Compound & Space group & System & Functional & Volume [Å³/atom] & expt. \\
\hline
ordered Ta₁.₅Nb₀.₅O₅ & Pm, monoclinic & - & PBE & 14.1 & - \\
ordered PbS₀.₇₅Se₀.₂₅ & Fmmm, orthorhombic & - & SevenNet-l3i5 (machine-learned potential) & 27.8 & - \\
TiZrGe & Cmcm & +2.4% biaxial strain in the (001) plane & PET-MAD-S 1.6 (machine-learned potential) & 19.0 & - \\
rutile-type manganese difluoride & - & - & MACE-MPA-0 (machine-learned potential) & 13.9 & volume = 13.10 Å³/atom (diffraction) \\
β-Si3N4 & P63/m & at 7.5 GPa & r2SCAN & 10.1 & Si3N4 (P63/m) at ambient pressure: volume = 10.42 Å³/atom (diffraction) \\
ordered Zn₀.₂₅Mg₀.₇₅O & P4mm, tetragonal & - & PBE+D3(BJ) & 14.5 & - \\
InI3 & P21/c & -3% biaxial strain in the (001) plane & rev-vdW-DF2 & 41.6 & - \\
LuGa₂AlS₆ (lutetium gallium aluminum sulfide) & R3, rhombohedral & - & MACE-MPA-0+D3(BJ) (machine-learned potential) & 19.2 & - \\
pyrite-type titania & Pa-3, cubic & - & PBE & 9.8 & TiO2 (P42/mnm): volume = 10.39 Å³/atom (300 K, diffraction) \\
Sr₂TiPbO₆ (strontium titanium lead oxide) & I4/m, tetragonal & - & PBE & 13.6 & - \\
InGaSb2 & P3m1 & at 3 GPa & r2SCAN+D3(BJ) & 29.6 & - \\
Ti₃NbO₈ (titanium niobium oxide) & P2/m, monoclinic & (100) in-plane biaxial strain of -3% & GFN1-xTB (tight binding) & 9.2 & - \\
Cl1 Cs2 F1 & R-3m, rhombohedral & (0001) in-plane biaxial strain of -1.2% & r2SCAN & 33.7 & - \\
germanium(IV) bromide (GeBr₄) & P-43m, cubic & - & SevenNet-0+D3(BJ) (machine-learned potential) & 37.5 & GeBr4 (P21/c): volume = 34.68 Å³/atom (93 K, diffraction) \\
vacancy-ordered double perovskite rubidium hexachlorotitanate & - & - & PBEsol & 26.9 & volume = 27.13 Å³/atom (diffraction) \\
B1 Ga3 Sb4 & R3m, rhombohedral & - & PET-OMat-S (machine-learned potential) & 27.0 & - \\
simple cubic Bi & Pm-3m & - & PET-OMat-S (machine-learned potential) & 35.3 & Bi (R-3m): volume = 35.07 Å³/atom (78 K, diffraction) \\
Se7 Te1 V2 W2 & P3m1, trigonal & - & PBE+D3(BJ) & 20.0 & - \\
HfTaNb₄N₆ (hafnium tantalum niobium nitride) & Pm, monoclinic & uniaxial strain ε = -3.6% along [010] & PET-OMAD-S (machine-learned potential) & 10.4 & - \\
CoNiSnSi (cobalt nickel tin silicide) & P4mm, tetragonal & - & r2SCAN & 13.7 & - \\
Sn4Ge2Se3Te3 & P2/m & at 4 GPa & PET-MAD-S 1.6 (machine-learned potential) & 26.2 & - \\
TaW₂Mo₃C₆ (tantalum tungsten molybdenum carbide) & P3m1, trigonal & (0001) in-plane biaxial strain of +1.5% & r2SCAN & 10.8 & - \\
tetragonal strontium stannate & - & - & PET-OMat-S (machine-learned potential) & 13.8 & SrSnO3 (Pnma): volume = 13.07 Å³/atom (diffraction) \\
Sr3Mn2O7 & I4/mmm & - & PBEsol & 11.9 & - \\